First-principles data

Task: estimate the r²SCAN result for Ba2Rh3Sn5 (Ibam).
Answer: crystallographic density Dx 8.00 g/cm³, energy above the convex hull of competing phases 36 meV/atom, cohesive energy (E_coh) 4.29 eV/atom and D(EF) 0.56 per eV per atom

Q: What does r2SCAN+rVV10 give for Sc2Se2S (Fddd)?
A: The cell volume per atom is 22.8 Å3/atom.

Task: estimate the r²SCAN result for FeCo10B3 (Fm-3m).
Answer: cell volume per atom 9.9 Å3/atom

Task: estimate the r²SCAN result for HfZrSb (I4/mmm).
Answer: cell volume per atom 22.3 Å3/atom

Q: What does r2SCAN+D4 give for a (011)-oriented surface of C2Te2F6 (P21/c)?
A: The ionization energy is 6.21 eV.

Task: estimate the r²SCAN result for the (110) surface of Y3Pt (Pnma).
Answer: surface energy 1.17 J/m^2

Q: What does r²SCAN give for ReFe15 (Pm-3m)?
A: The cell volume per atom is 11.7 Å3/atom.

Q: What does r2SCAN+U give for β-MgMoO4 (C2/m)?
A: The enthalpy of formation is -2.40 eV/atom.
In the lab, MgMoO4 (C2/m) shows a formation enthalpy of -329.9 kcal/mol, or -2.384 eV/atom (298 K).

Task: estimate the r²SCAN result for a (100)-oriented surface of Zr2Co2Zn (P4/mbm).
Answer: work function 4.08 eV

Task: estimate the r²SCAN result for HfNb2C2 (Immm).
Answer: magnetization M 0.00 μB per atom

Task: estimate the r²SCAN result for LiScSe2 (R-3m).
Answer: calculated band gap 1.48 eV

Task: estimate the r²SCAN result for the (11-20) surface of CsMgI3 (P63/mmc).
Answer: surface energy 0.12 J/m^2

Task: estimate the r2SCAN+rVV10 result for zinc-blende AlP (F-43m).
Answer: crystallographic density Dx 2.35 g/cm³, energy above the convex hull of competing phases -561 meV/atom and cohesive energy (E_coh) 4.37 eV/atom
Experimentally, it has a density of 2.4 g/cm³ (cubic, 300 K) and a cohesive energy of 198 kcal/mol.

Q: What does GGA-PBEsol give for the (010) surface of TaB (Cmcm)?
A: The surface energy is 3.65 J/m^2.

Task: estimate the r²SCAN result for chalcopyrite LiGaTe2 (I-42d).
Answer: magnetization M 0.00 μB per atom

Q: What does r²SCAN give for TlCrS2 (R3m)?
A: The cell volume per atom is 20.7 Å3/atom.
Experimentally, it has a volume of 19.80 Å³/atom (diffraction).

Q: What does r²SCAN give for a (110)-oriented surface of L10 TiAl?
A: The surface energy is 1.69 J/m^2.

Q: What does r²SCAN give for D022 VPt3 (I4/mmm)?
A: The enthalpy of formation is -0.52 eV/atom.
As measured, it has a formation enthalpy of -110 kJ/mol (direct synthesis calorimetry at 1473 K).

Q: What does r²SCAN give for MgGeTeO6 (P-31c)?
A: The crystallographic density Dx is 5.47 g/cm³, the energy above the convex hull of competing phases is -3 meV/atom and the cohesive energy (E_coh) is 4.56 eV/atom.

Q: What does r²SCAN give for SrWN3 (C2/m)?
A: The modulus of elasticity in shear is 44 GPa and the Young's modulus of elasticity is 115 GPa.

Q: What does r²SCAN give for SrCa4(PO4)3F (P63)?
A: The enthalpy of formation is -3.25 eV/atom.

Q: What does r²SCAN give for Mn2FeGa3 (P4/mmm)?
A: The enthalpy of formation is -0.17 eV/atom.

Task: estimate the r2SCAN+U result for a (100)-oriented surface of spinel ZnFe2O4 (remark: may be polar).
Answer: surface energy 1.53 J/m^2

Q: What does r²SCAN give for a (10-1)-oriented surface of Fe8Co2Ga (C2/m)?
A: The surface energy is 2.29 J/m^2.

Q: What does HSE give for perovskite BiInO3 (Pna21)?
A: The calculated Eg^dir is 4.26 eV.

Q: What does r²SCAN give for YNi4Ga6 (P-6m2)?
A: The modulus of elasticity in shear is 48 GPa and the Young's modulus of elasticity is 128 GPa.

Q: What does the RPA on a reaction (on r2SCAN's orbitals) give for Cs4InI5 (I4)?
A: The RPA energy of the decomposition reaction yielding solid I is 0.75 eV per I atom.

Q: What does r²SCAN give for NiRhAs (P4/nmm)?
A: The calculated band gap is 0.00 eV.

Q: What does r²SCAN give for a (121)-oriented surface of FePd4 (I4/m)?
A: The work function is 4.91 eV.

Task: estimate the r2SCAN+rVV10 result for Ca2LaRuO6 (Pc).
Answer: mean linear thermal expansion coefficient at 300 K within the full quasi-harmonic approximation (r2SCAN) 8.4 ppm/K and absolute ratio of negative- to positive-Grüneisen mode contributions to thermal expansion at 300 K, calculated with r²SCAN 0.00 %

Q: What does r²SCAN give for Ba4Nb4O11 (P4/mmm)?
A: The enthalpy of formation is -2.94 eV/atom.

Q: What does r²SCAN give for Mg2SeS (R3m)?
A: The crystallographic density Dx is 2.71 g/cm³, the energy above the convex hull of competing phases is 28 meV/atom and the cohesive energy (E_coh) is 3.77 eV/atom.